formula  symmetry  case  method  remark  result  observed
rhombohedral AlSc₄N₅  No. 166  Si_N (site 1 of 3), x_Si = 6.67%  r²SCAN  -  lattice constant a 3.204 Å; lattice constant c 38.97 Å; change in volume per atom 6.386 %  -
Rb3BAs2  C2/c  Ga substituting for B, 25% Ga  HSE06  -  lattice constant a 10.48 Å; lattice constant b 9.599 Å; lattice constant c 9.383 Å; mean distance from the doped site to its 2 nearest neighbours 2.234 Å; change in volume per atom 5.027 %  -
orthorhombic Mg₅Sc₃  No. 65  Mn_Sc (14-fold site), 1/12 substitution  r²SCAN  -  lattice constant a 7.203 Å; lattice constant b 10.10 Å; lattice constant c 5.002 Å; mean distance from the doped site to its 14 nearest neighbours 3.262 Å; change in volume per atom -1.259 %  -
tetragonal Fr₂VOF₅  No. 107  S_O, 1/4 substitution  r²SCAN  -  lattice constant a 6.554 Å; lattice constant c 9.243 Å; mean distance from the doped site to its nearest neighbour 2.096 Å; change in volume per atom 2.605 %  -
monoclinic Co₅In₂Ni  No. 8  -  PBEsol  -  lattice constant a 4.735 Å; lattice constant b 2.737 Å; lattice constant c 16.25 Å; density 9.239 g/cm³; mean distance to the nearest neighbour 2.486 Å; mean distance from In to its 12 nearest neighbours 2.726 Å  -
Zr2TiGa2  P4/mbm  -  r²SCAN  -  lattice constant a 7.064 Å; lattice constant c 3.806 Å; density 6.466 g/cm³; mean distance to the nearest neighbour 2.656 Å; shortest distance between two atoms 2.500 Å  -
Ag4CuIn  P4/mmm  -  r²SCAN  -  lattice constant a 2.980 Å; lattice constant c 11.63 Å  -
trigonal BaCaAg₂As₂  No. 164  Pb_Ag, 1/8 substitution  r²SCAN  -  lattice constant a 4.574 Å; lattice constant c 8.510 Å; mean distance from the doped site to its 3 nearest neighbours 2.841 Å; change in volume per atom 3.391 %  -
monoclinic AlSn₅Ge₈Te₁₄  No. 8  distant pair  PBEsol  -  lattice constant a 14.68 Å; lattice constant b 8.491 Å; lattice constant c 25.32 Å; shortest distance between the two Al atoms 8.596 Å  -
rhombohedral Sc₃Zn₈Al  No. 160  Si_Al, 1/4 substitution  r²SCAN  -  lattice constant a 5.198 Å; lattice constant c 25.16 Å; mean distance from the doped site to its 16 nearest neighbours 3.112 Å; change in volume per atom 1.125 %  -
tetragonal Pt₆PdSn  No. 123  Si_Sn, 1/4 substitution  r²SCAN  -  lattice constant a 3.928 Å; lattice constant c 8.099 Å; mean distance from the doped site to its 12 nearest neighbours 2.791 Å; change in volume per atom -0.561 %  -
rocksaline MgMoN₂  -  Gd_Mo, 1/8 substitution  PBEsol  -  lattice constant a 2.957 Å; lattice constant c 10.49 Å; mean distance from the doped site to its 6 nearest neighbours 2.247 Å; change in volume per atom 3.897 %  -
orthorhombic UMnO₄  No. 74  -  PBEsol  -  lattice constant a 6.591 Å; lattice constant b 6.882 Å; lattice constant c 6.482 Å  a = 6.647, b = 6.984, c = 6.75 Å (diffraction, on the paper's own axes)
orthorhombic Mg₄STe₃  No. 25  -  r²SCAN  -  lattice constant a 4.428 Å; lattice constant b 8.919 Å; lattice constant c 6.200 Å  -
monoclinic SrCO₃ (strontium carbonate)  No. 11  -  HSE06  -  lattice constant a 4.296 Å; lattice constant b 5.103 Å; lattice constant c 6.553 Å; density 3.611 g/cm³; mean distance to the nearest neighbour 1.531 Å; β of the conventional cell 109.1 °  SrCO3 (strontianite, Pnma): density = 3.72 g/cm³
trigonal CrRhAs  No. 157  Cu_Cr, 1/9 substitution  r²SCAN  not the ground state  lattice constant a 6.454 Å; lattice constant c 3.713 Å; mean distance from the doped site to its 11 nearest neighbours 2.812 Å; change in volume per atom -0.692 %  -